Calculated properties

When ScTlSe2 (R-3m) is measured, a = 3.937, c = 23.194 Å (powder). Calculations on ScTlSe$_2$ [R$\bar{3}$m] with PBEsol yield a lattice constant a of 3.898 Å, a lattice constant c of 22.76 Å, a density of 6.776 g/cm³ and a mean distance to the nearest neighbour of 2.832 Å.
With PBEsol, we obtain for a sheet of GeSe a lattice constant a of 3.941 Å, a lattice constant b of 4.052 Å, a mean distance to the nearest neighbour of 2.506 Å, a height between the outermost atoms of 2.651 Å, a shortest distance from Se to its first shell of neighbours of 2.506 Å and a longest distance from Se to its first shell of neighbours of 2.670 Å.
Calculations on MgIrAs$_2$ [R3m] (P = 6 GPa) with PBE yield a lattice constant a of 3.989 Å, a lattice constant c of 19.41 Å, a density of 6.825 g/cm³, a mean distance to the nearest neighbour of 2.387 Å, a shortest distance from Ir to its first shell of neighbours of 2.334 Å and a longest distance from Ir to its first shell of neighbours of 2.357 Å.
Calculations on Fe$_2$CoNi [Cm] (P = 2.5 GPa) with PBE yield a lattice constant a of 8.355 Å, a lattice constant b of 2.493 Å, a lattice constant c of 4.360 Å, a density of 8.502 g/cm³, a mean distance to the nearest neighbour of 2.472 Å and a shortest distance from Ni to its first shell of neighbours of 2.485 Å.
With PBE, we obtain for As2Fe4Tm [P42/mnm, no. 136] a lattice constant a of 7.188 Å and a lattice constant c of 3.833 Å.
With PBE+D3(BJ), we obtain for HfZrS4 [P-3m1] (+3% biaxial strain in the (0001) plane) a lattice constant a of 3.724 Å, a lattice constant c of 11.32 Å, a density of 4.858 g/cm³, a mean distance to the nearest neighbour of 2.569 Å, a shortest distance from Zr to its first shell of neighbours of 2.576 Å and a longest distance from Zr to its first shell of neighbours of 2.576 Å.
Calculations on Sn$_5$Ge [F222] (-2% equibiaxial strain in (001)) with PBEsol yield a lattice constant a of 3.052 Å, a lattice constant b of 7.898 Å, a lattice constant c of 24.73 Å, a density of 7.422 g/cm³, a mean distance to the nearest neighbour of 2.915 Å and a shortest distance from Ge to its first shell of neighbours of 2.824 Å.
With r²SCAN+rVV10, we obtain for SnGeO2 [P4/nmm] (-1.5% biaxial strain in the (001) plane) a lattice constant a of 3.626 Å, a lattice constant c of 9.144 Å, a density of 6.168 g/cm³, a mean distance to the nearest neighbour of 2.125 Å, a shortest distance from Sn to its first shell of neighbours of 2.180 Å and a longest distance from Sn to its first shell of neighbours of 2.180 Å.
Calculations on CaHgGeSe$_3$ [P$\bar{6}$] with PBE yield a lattice constant a of 7.135 Å, a lattice constant c of 4.439 Å, a density of 4.670 g/cm³ and a mean distance to the nearest neighbour of 2.646 Å.
Calculations on InNbS$_4$ [P$\bar{6}$m2] (+2% axial strain in the [11$\bar{2}$0] direction) with PBE+D3(BJ) yield a lattice constant a of 3.394 Å, a lattice constant c of 11.93 Å, a density of 4.622 g/cm³, a mean distance to the nearest neighbour of 2.540 Å, a shortest distance from Nb to its first shell of neighbours of 2.483 Å and a longest distance from Nb to its first shell of neighbours of 2.498 Å.
Calculations on CrFeB$_8$ [C2/m] with PBE yield a lattice constant a of 7.111 Å, a lattice constant b of 2.951 Å, a lattice constant c of 7.092 Å, a density of 4.385 g/cm³, a mean distance to the nearest neighbour of 1.781 Å and a β of the conventional cell of 98.43 °.
With PBE, we obtain for In$_5$Ga$_3$O$_{12}$ [P1] (+2% equibiaxial strain in (001)) a lattice constant a of 5.480 Å, a lattice constant b of 5.596 Å, a lattice constant c of 7.702 Å, a density of 6.858 g/cm³, a mean distance to the nearest neighbour of 2.054 Å and a shortest distance from In to its first shell of neighbours of 2.149 Å.
Experiment gives NiFe (tetrataenite, P4/mmm) a density of 8.28 g/cm³. With PBEsol, we obtain for NiFe [P$\bar{6}$m2] a lattice constant a of 2.479 Å, a lattice constant c of 4.070 Å, a density of 8.781 g/cm³, a mean distance to the nearest neighbour of 2.479 Å, a shortest distance from Fe to its first shell of neighbours of 2.479 Å and a longest distance from Fe to its first shell of neighbours of 2.488 Å.
Calculations on SnSi$_4$C$_5$ [I$\bar{4}$m2] with PBE yield a lattice constant a of 3.188 Å, a lattice constant c of 22.70 Å, a density of 4.191 g/cm³, a mean distance to the nearest neighbour of 1.934 Å, a shortest distance from Sn to its first shell of neighbours of 2.135 Å and a longest distance from Sn to its first shell of neighbours of 2.135 Å.
Calculations on HfZrSO [P3m1] with PBEsol yield a lattice constant a of 3.178 Å, a lattice constant c of 6.541 Å, a density of 9.223 g/cm³ and a mean distance to the nearest neighbour of 2.412 Å.
Experimentally, FeSn2 (Fe2B type, I4/mcm) has a = 6.513, c = 5.295 Å. With PBEsol, we obtain for FeSn$_2$ [I4/mcm] (ferromagnetic order) a lattice constant a of 6.434 Å, a lattice constant c of 5.253 Å, a density of 8.958 g/cm³ and a mean distance to the nearest neighbour of 2.705 Å.
Calculations on Ta$_3$W$_2$Cr$_3$N$_4$ [P4mm] with PBE yield a lattice constant a of 3.026 Å, a lattice constant c of 15.01 Å, a density of 13.56 g/cm³, a mean distance to the nearest neighbour of 2.113 Å, a shortest distance from Ta to its first shell of neighbours of 2.165 Å and a longest distance from Ta to its first shell of neighbours of 2.315 Å.
Calculations on TiVO$_4$ [Cm] (+2.4% equibiaxial strain in (010)) with PBE yield a lattice constant a of 12.41 Å, a lattice constant b of 3.681 Å, a lattice constant c of 6.696 Å, a density of 3.689 g/cm³, a mean distance to the nearest neighbour of 1.832 Å and a shortest distance from V to its first shell of neighbours of 1.706 Å.
With PBE, we obtain for skutterudite NiSb$_3$ a lattice constant a of 9.255 Å, a density of 7.104 g/cm³, a mean distance to the nearest neighbour of 2.590 Å, a shortest distance from Ni to its first shell of neighbours of 2.590 Å and a longest distance from Ni to its first shell of neighbours of 2.590 Å.
With PBEsol, we obtain for LaMnAu$_2$ [P4/mmm] (+2% equibiaxial strain in (001)) a lattice constant a of 3.399 Å, a lattice constant c of 7.073 Å, a density of 11.95 g/cm³, a mean distance to the nearest neighbour of 2.893 Å, a shortest distance from Mn to its first shell of neighbours of 2.788 Å and a longest distance from Mn to its first shell of neighbours of 2.788 Å.
With PBE, we obtain for SnSiGe$_2$ [P3m1] (-0.8% equibiaxial strain in (0001)) a lattice constant a of 4.148 Å, a lattice constant c of 20.56 Å, a density of 4.750 g/cm³, a mean distance to the nearest neighbour of 2.497 Å, a shortest distance from Sn to its first shell of neighbours of 2.600 Å and a longest distance from Sn to its first shell of neighbours of 2.682 Å.
When unstrained SrRuO3 (orthorhombic, Pnma) is measured, the density is 6.484 g/cm³. With r2SCAN, we obtain for SrRuO3 [I4/mcm] (-3% biaxial strain in the (001) plane) a lattice constant a of 5.359 Å, a lattice constant c of 8.204 Å, a density of 6.673 g/cm³, a mean distance to the nearest neighbour of 2.080 Å, a shortest distance from Sr to its first shell of neighbours of 2.525 Å and a longest distance from Sr to its first shell of neighbours of 3.094 Å.
Calculations on ThFe$_4$Al$_8$ [I4/mmm] (+0.75% axial strain in the [110] direction) with PBEsol yield a lattice constant a of 8.734 Å, a lattice constant c of 4.983 Å, a density of 5.865 g/cm³, a mean distance to the nearest neighbour of 2.586 Å, a shortest distance from Fe to its first shell of neighbours of 2.491 Å and a longest distance from Fe to its first shell of neighbours of 2.658 Å.
Calculations on Mg$_4$NSbCl$_2$ [I$\bar{4}$m2] with PBEsol yield a lattice constant a of 5.108 Å, a lattice constant c of 11.90 Å, a density of 3.251 g/cm³ and a mean distance to the nearest neighbour of 2.400 Å.